β-TaNO (P21/c), (010) surface, 10.1 Å film by MACE-MPA-0 (machine-learned potential) => surface formation energy 2.50 J/m2
trigonal In4TeSe2S (P3m1) by PBE+D3(BJ) => lattice parameter along the a axis 4.073 Å, unit cell dimension c 16.65 Å
rhombohedral Mg3ZnO4 (R-3m), (11-20) surface, t_film = 6.0 Å by PBE+D3(BJ) (remark: doubtful: it includes the strain energy of another functional's geometry) => surface formation energy 2.57 J/m2
epsilon-indium monoselenide by DFT (LDA) (remark: doubtful: it includes the strain energy of another functional's geometry) => formation enthalpy -0.47 eV per atom; vs measured: InSe (phase not stated): formation enthalpy -28.2 kcal/mol (298 K, combustion calorimetry)
monoclinic GeSiN2O (Cc), (010) surface, t_film = 8.4 Å by DFT (LDA) => EA 4.50 eV
trigonal CoCuAl3 (P3m1), (11-20) surface, t_film = 6.1 Å by DFT (LDA) => density of electronic states g(E) within roughly 0.2 eV on either side of the Fermi level 0.548 states/eV per atom
wurtzite indium nitride (P63mc), point defect Ge_In, on 1 of 18 sublattice sites by DFT (LDA) (remark: doubtful: it includes the strain energy of another functional's geometry) => substitution energy E_sub -0.43 eV
Ag2LiCl2Br (P3m1), (11-20) surface, 3.8 Å film by PET-OMat-S (machine-learned potential) => surface formation energy 0.04 J/m2
orthorhombic RbHg2 (Imma), (100) surface, t_film = 10.6 Å by DFT-PBEsol => work function φ 2.81 eV
tetragonal Mn2CoAu (P4/mmm), (110) surface, t_film = 4.2 Å by SevenNet-0 (machine-learned potential) (remark: not the ground state) => surface formation energy 1.16 J/m2
Li4In3GaSe8 (R3m) by MACE-MPA-0+D3(BJ) (machine-learned potential) => V/N 24.9 A^3/atom
3R-WS2 (R3m), sheet, 2 layers by HSE06@PBE => calculated VBM–CBM gap 1.95 eV; vs measured: WS2 (R3m): optical gap 2.12 eV (nanostructure, 1 layer, 12 K, reflection contrast)